DFT results

## LiO2 in Pbca, (001) surface, 3.7 Å film
PBEsol+D3(BJ) results
remark: doubtful: it includes the strain energy of another functional's geometry
γ_surf: 0.68 J m⁻²

## BiSn2AgNi3 in Cm, (010) surface, 8.3 Å film
r²SCAN results
electronic density of states near the Fermi level (within about 0.2 eV): 0.606 states/eV per atom

## copper(II) molybdate-III in P-1
optB88-vdW+U results
remark: not the ground state
maximum site-projected spin moment: 0.762 μ_B

## Sn4CdSe5 in I4/mmm, (100) surface, 8.4 Å film
HSE06 results
remark: doubtful: this k-mesh is coarse for a metal
IP: 5.12 eV

## V3NbO10 in P1
r²SCAN results
volume per atom: 12.6 Å³ per atom

## Heusler NbCo2Al in Fm-3m
LAK results
electronic density of states near the Fermi level (within about 0.4 eV): 0.352 states/eV per atom
spin polarisation near the Fermi level: 28.46 %
maximum site-projected spin moment: 1.376 μ_B
measured: ordered moment 0.67 μB (for Co)

## Sc2RuZn4 in P4/nmm, Y substituting for Sc (10-fold site), 1 in 8
r²SCAN results
substitution energy E_sub: 0.83 eV

## La5PSe4 in I4/mmm
HISS results
electronic density of states near the Fermi level (within about 0.2 eV): 0.375 states/eV per atom

## Y4Sb3Bi in Pm-3m, selenium substituting for bismuth (Se_Bi), 1 in 4
GGA-PBEsol results
remark: doubtful
substitution energy E_sub: -2.00 eV

## rutile stannic oxide, (101) surface, 8.0 Å film
HSE12 results
IP: 8.59 eV
measured: SnO2 (P42/mnm): ionisation energy 8.6 eV

## SnInSe3 in P-31m
r²SCAN+rVV10 results
computed lowest direct band-gap energy E_dir: 0.934 eV

## Lu2BaO4 in I41/amd, phosphorus substituting for oxygen (P_O), 1 in 16
HSE06 results
substitution energy E_sub: 6.07 eV

## CuAl3Ti in Cm
GAM results
remark: doubtful: it includes the strain energy of another functional's geometry
ΔH_mix relative to TiCu4 (I4/m) and TiAl4 (I4/m): -4.595 meV atom⁻¹

## Hf2CN4 in P-3m1
GGA-PBEsol results
formation energy per atom: -1.18 eV atom⁻¹

## Al5In2As7 in Cm
r²SCAN+D4 results
computed width of the largest electronic gap close to EF: 1.666 eV
computed energy gap between occupied and unoccupied states: 1.666 eV

## La3Ta2N6 in I4/mmm, (101) surface, 7.9 Å film
HISS results
remark: doubtful: it includes the strain energy of another functional's geometry
γ_surf: 1.34 J m⁻²